According to r2SCAN, calcium hexafluorozirconate (CaZrF6) (C2/c, no. 15) (non-spin-polarized) has a ρ of 4.03 g cm⁻³ and an E_coh of 5.76 eV per atom. At the linear response in r²SCAN level, Tc2ZrHf (Fm-3m, no. 225) shows an electron-phonon coupling constant λ of 0.39. According to r²SCAN with the coupling to phonons, InTh2 (I4/mcm, no. 140) has a Sommerfeld constant γ from r2SCAN of 7.35 mJ/(mol K²). According to r²SCAN+rVV10, Li2Na5P5O16 (Cc, no. 9) has a mean atomic volume of 13 Å^3/atom. According to HSE06, AlLuCO (P3m1, no. 156) has a calculated minimum direct band gap of 3.25 eV. At the DD-r²SCANH with spin-orbit coupling level, ZrBa4B9N9F12 (C2, no. 5) shows a DD-r²SCANH direct–fundamental gap difference Eg,dir − Eg of 0.12 eV. At the r2SCAN level, TaC (R-3m) shows a mean atomic volume of 11 Å^3/atom. In the lab, TaC (Fm-3m) shows a volume of 11.04 Å³/atom (diffraction). At the r²SCAN+rVV10 level, NbTaN2Cl2 (P21/m, no. 11) shows a −ε1/ε2 at 633 nm of 0.00 and a reflectance at 633 nm of 29 %. At the r2SCAN level, Ga2CuLi (Fm-3m, no. 225) shows an enthalpy of formation of -0.2 eV per atom. At the HSE06 level, BiLiO2 (P2/c, no. 13) shows a calculated energy gap of 3.4 eV. According to r2SCAN, Ca4P2I (R-3m, no. 166) has a mean atomic volume of 32 Å^3/atom. According to HSE06, on the structure from r²SCAN+rVV10, of the electrons alone, at long wavelengths, potassium hexafluoroarsenate (KAsF6) (P3m1, no. 156) has a n (HSE06) of 1.350 and a HSE06 birefringence of 0.001. According to r²SCAN, from the optical spectrum, HgAuK3C16 (P-6m2, no. 187) has a Drude plasma frequency of 4.10 eV. At the HSE06 level, Sn2ScSbO8 (P2, no. 3) shows a calculated minimum direct band gap of 3.75 eV. At the r²SCAN+rVV10 level, NbOF3 (Cmcm) shows a calculated energy gap of 3.0 eV. According to HSE06, Bi2BaK4 (R-3m, no. 166) has a calculated energy gap of 0.7 eV. According to r2SCAN, sulvanite copper niobium sulfide has a ρ of 4.14 g cm⁻³ and an E_coh of 4.46 eV per atom. At the r2SCAN level, ZnHf2N3 (R3m) shows a magnetization M of 0.0 μB per atom. At the r2SCAN level, Na2ZnN12 (I-42m, no. 121) shows an enthalpy of formation of 0.1 eV per atom. At the r2SCAN level, Cd4B6O12S (I-43m, no. 217) shows an enthalpy of formation of -2.1 eV per atom. According to Boltzmann transport at a constant relaxation time (r²SCAN's bands fitted to HSE06's, with spin-orbit coupling), NbAg3S4 (P-43m, no. 215) (temperature: 600, bands: hse06, doping: 21) has a CRTA Seebeck coefficient α at a p-type doping level of 10²¹ cm⁻³ and 600 K of 125 uV/K, a hole conductivity effective mass at p = 10²¹ cm⁻³ and 600 K of 1.07 m_e, a hole complexity factor at 600 K and p = 10²¹ cm⁻³ of 3.3, a maximum p-type power factor at 600 K (τ = 10 fs) of 42.6 μW/(cm K²), a maximum p-type power factor along the best axis at 600 K (τ = 10 fs) of 42.6 μW/(cm K²) and a p-type PF_best/PF_worst at 600 K and the optimal doping for the best axis of 1.0. According to anisotropic Eliashberg theory in PBEsol, Al7Li (Fm-3m, no. 225) has a Tc (aniso. Eliashberg) of 0.7 K. At the r2SCAN level, lithium disilicate (Li2Si2O5) (Ccc2, no. 37) shows a fraction of the positive contribution to thermal expansion canceled by modes with negative Grüneisen parameters at room temperature (r2SCAN) of 13 %. At the r2SCAN level, GaSrH5 (R32, no. 155) shows an enthalpy of formation of -0.3 eV per atom.